| compound | symmetry | system | method | remark | result | experimental value |
|---|---|---|---|---|---|---|
| AuCuPd6 | P4/mmm | ε_[001] = +1.2%, uniaxial | GGA-PBEsol | - | E(ε) − E(0) 0.687 meV/atom; uniaxial stress (tension positive) 1.284 GPa | - |
| MgPbS3Sn | P3m1 | - | PBE0 | - | calculated E_g (direct) 1.541 eV | - |
| Hf2S8TaV | P3m1 | - | HSE | - | magnetization M 0.09 Bohr magnetons per atom | - |
| As3Mg2RbZn2 | P-4m2 | - | GGA-PBEsol | - | ΔH_f -0.46 eV/atom | - |
| AuCu2In2 | I4mm | - | PET-OMat-S (machine-learned potential) | - | C11 76.71 GPa; C12 73.58 GPa; C13 60.43 GPa; C33 94.12 GPa; C44 -36.20 GPa | - |
| Al5Cu6Ti | Cmmm | - | HSE | - | calculated bandgap energy 0.00 eV | - |
| In3P6Sc2Y | P3m1 | - | GGA-PBEsol | - | ΔH_f -0.71 eV/atom | - |
| MoIr3 | P63/mmc | +1.5% uniaxial strain along [1-100] | WC | - | calculated bandgap energy 0.00 eV | - |
| Ag3Se4Zr | Pc | - | HSE | doubtful: it includes the strain energy of another functional's geometry | ΔH_f -0.47 eV/atom | - |
| Co2CrMoTi4 | P4/mmm | - | AM05 | - | magnetization M 0.06 Bohr magnetons per atom | - |
| VWMoMn | F-43m | - | r²SCAN | - | length of lattice vector a 6.051 Å; ρ_calc 11.56 g/cc; average nearest-neighbor distance 2.620 Å | - |
| C20H8Cl2Mn2O8S2 | P-1 | - | DD-RSH-CAM+SOC | - | calculated E_g (direct) 4.881 eV | - |
| CoNi3Si4Y2 | P-4m2 | biaxial ε_∥ = +1%, (100) plane | GGA-PBEsol | - | magnetization M 0.05 Bohr magnetons per atom | - |
| CdHg4SeTe4 | Imm2 | - | SevenNet-l3i5 (machine-learned potential) | without LO-TO splitting | highest Γ-point phonon frequency 151 cm-1 | - |
| GeInP | P3m1 | biaxial ε_∥ = +0.75%, (0001) plane | GGA-PBEsol | - | volume 24.9 Å³/atom | - |
| anti-La2O3-type trimagnesium dinitride | - | biaxial ε_∥ = +3%, (11-20) plane | r²SCAN | - | electron effective mass 0.19 m_0 | - |
| Ba3Ge3Pb2SnSr3 | C2 | - | GGA-PBEsol | - | density of states N(E) averaged over approximately E_F ± 0.4 eV 0.449 states/eV per atom; arithmetic mean of the Voigt and Reuss shear moduli 20.60 GPa; isotropic Young's modulus in the Voigt–Reuss–Hill (VRH) scheme 51.33 GPa; Poisson's ratio (Voigt–Reuss–Hill average) 0.246; longitudinal wave velocity of the polycrystalline aggregate 3.226 km/s; aggregate shear-wave velocity V_S 1.873 km/s | - |
| UPd2Al3 | P6/mmm | - | MACE-MPA-0 (machine-learned potential) | not the ground state | volume 17.7 Å³/atom | - |
| Ag2Se2SiTe2Zn | C2 | ε_[100] = +1%, uniaxial | GGA-PBEsol | doubtful: the gap is so narrow that the bands may be inverted | hole conductivity effective mass (directional harmonic mean) 0.314 m_0 | - |
| elemental bromine | I-43m | - | HSE06+D3 | - | volume 65.7 Å³/atom | Br (Cmce): volume 33.99 Å³/atom (250 K, diffraction) |
| Al3B2N6Sc | P3m1 | P = 10 GPa | r²SCAN | - | length of lattice vector a 2.960 Å; cell parameter along the c axis 14.51 Å; ρ_calc 3.492 g/cc; average nearest-neighbor distance 1.717 Å; average Sc-site bond length (4 nearest neighbors) 1.988 Å | - |
| hexagonal InNi3 | - | ε_[0001] = -2.4%, uniaxial | GGA-PBEsol | - | magnetization M 0.11 Bohr magnetons per atom | - |
| AgCu3Zn4 | P4/mmm | +0.75% uniaxial strain along [001] | GGA-PBEsol | - | density of states N(E) averaged over approximately E_F ± 0.2 eV 0.254 states/eV per atom | - |
| SSnZn | Cmcm | P = 1 GPa | r²SCAN+rVV10 | - | volume 21.1 Å³/atom | - |